{"formula": "rhombohedral LaAlO₃", "xc": "GGA-PBE", "hole mass (harmonic mean over directions) [m_e]": 1.652}
{"formula": "Pb3Si", "sg": "P63mc", "xc": "PET-OMat-S (machine-learned potential)", "remark": "without LO-TO splitting", "top optical phonon [cm-1]": 264}
{"formula": "14H-SiC", "case": "ε_biax = -1.6% in the (0001) plane", "xc": "GGA-PBEsol", "lattice constant a [Å]": 3.035, "lattice constant c [Å]": 35.44, "density [g/cm³]": 3.297, "mean distance to the nearest neighbour [Å]": 1.867, "shortest distance from Si to its first shell of neighbours [Å]": 1.866, "longest distance from Si to its first shell of neighbours [Å]": 1.892, "expt.": "unstrained SiC (4H, P63mc): density 3.21 g/cm³; unstrained SiC (P3m1): a = 3.08, c = 35.277 Å (diffraction)"}
{"formula": "N2 Si1 W1", "sg": "P3m1", "xc": "GGA-PBE", "density [g/cm³]": 9.419, "mean distance to the nearest neighbour [Å]": 1.829, "lattice constant a [Å]": 2.896, "lattice constant c [Å]": 5.823, "mean distance from the Si site to its 4 nearest neighbours [Å]": 1.756}
{"formula": "I1 Ni2 P1", "sg": "R-3m", "xc": "GGA-PBE", "density of states within about 0.2 eV of the Fermi level [states/eV per atom]": 0.760, "mean Fermi velocity [10⁵ m/s]": 3.500}
{"formula": "V1 W1 Zr1", "sg": "Imma", "xc": "PW91", "density of states within about 0.2 eV of the Fermi level [states/eV per atom]": 1.178}
{"formula": "WMoAl4", "sg": "F222", "xc": "EAM (force field)", "remark": "doubtful: it relaxed to a cell whose proportions differ from the given one's by over 8%", "volume [Å³/atom]": 16}
{"formula": "Ag2 As1 F1 O3", "sg": "C2/c", "case": "uniaxial [100] strain of -1.5%", "xc": "GGA-PBEsol", "lattice constant a [Å]": 9.620, "lattice constant b [Å]": 5.404, "lattice constant c [Å]": 15.19, "density [g/cm³]": 6.045, "mean distance to the nearest neighbour [Å]": 1.882, "shortest distance from Ag to its first shell of neighbours [Å]": 2.277}
{"formula": "hcp Hf", "sg": "P63/mmc", "xc": "PET-OMAD-S (machine-learned potential)", "volume [Å³/atom]": 22, "expt.": "volume 22.35 Å³/atom (diffraction)"}
{"formula": "ZrTi2Zn2Sn2", "sg": "Fmmm", "case": "-2% biaxial strain in the (010) plane", "xc": "DFT-LDA", "energy relative to the unstrained cell [meV/atom]": 12.86, "mean in-plane stress, positive in tension [GPa]": -6.160}
{"formula": "O6 Pb1 Sr1 Ti2", "sg": "I-42m", "xc": "GGA-PBE", "energy of formation [eV/atom]": -2.7}
{"formula": "stannite Cu₂CdSnS₄", "sg": "I-42m", "xc": "HSE", "calculated smallest direct gap [eV]": 0.938, "expt.": "band gap 1.4 eV (tetragonal)"}